Computed values

## hexagonal close-packed Zr
DFT-PBEsol results
cell volume per atom: 22 Å^3/atom
expt.: volume = 23.28 Å³/atom (diffraction)

## MoAg (P4/nmm)
DFT-PBE results
cell volume per atom: 17 Å^3/atom

## hexagonal diamond Si
GW (G₀W₀@PBE) results
calculated VBM–CBM gap: 0.9 eV
expt.: band gap = 1.2 eV (4-layer polytype, optical transmission)

## BeZnS2 (P-4m2), under uniaxial strain of -3.6% in the [001] direction
SCAN results
calculated VBM–CBM gap: 3.5 eV

## gray tin (Sn), +4.5% (001) biaxial strain
DFT-PBEsol results
bulk modulus B: 35 GPa
expt.: unstrained Sn (Fd-3m): bulk modulus = 42.5 GPa (semiconducting form)

## InN, under uniaxial strain of +1% in the [0001] direction
PBE+D4 results
E(ε) − E(0): 0.767 meV/atom
uniaxial stress (tension positive): 1.750 GPa

## MgO
HSE06@PBE results
calculated smallest direct gap: 6.518 eV
expt.: band gap = 7.8 eV (direct)

## Ge2Si (I4_1/amd), (001)-plane biaxial strain: +3%, cell clamped out of plane
DFT-PBE results
E(ε) − E(0): 19.22 meV/atom
mean in-plane stress σ∥ (positive = tensile): 4.214 GPa

## rock-salt NaBr (Fm-3m)
DFT-PBEsol results
bulk modulus B: 22 GPa
expt.: bulk modulus = 22.6 GPa (4.2 K)

## SrGaSiH (P3m1), +2% biaxial strain in the (0001) plane
GW (G₀W₀@PBE) results
calculated VBM–CBM gap: 0.6 eV

## RhPtAl2 (P4/mmm)
DFT-PBE results
electronic DOS in a window of about ±0.2 eV centered on the Fermi energy: 0.416 states/eV per atom
average Fermi velocity: 5.755 10⁵ m/s

## w-BN (P63mc), at 9 GPa
PW91 results
cell volume per atom: 6 Å^3/atom
expt.: BN (F-43m) at ambient pressure: volume = 5.91 Å³/atom (diffraction)

## HfSiC2 (P-4m2), -1% (001) biaxial strain
DFT-PBE results
calculated VBM–CBM gap: 0.0 eV

## TiNb2Ru3 (P4/mmm)
DFT-r2SCAN results
formation energy: -0.4 eV/atom

## ZrSiC2 (R3m)
DFT-r2SCAN results
lattice constant a: 3.309 angstrom
c-axis lattice parameter: 16.90 angstrom
theoretical density: 4.456 g/cm³
mean NN distance: 1.973 angstrom
shortest Si nearest-neighbour distance: 1.890 angstrom
longest Si bond length in the first coordination shell: 1.994 angstrom

## Zr2TaC2N (P-3m1)
DFT-PBE results
remark: doubtful: it includes the strain energy of another functional's geometry
formation energy: -1.2 eV/atom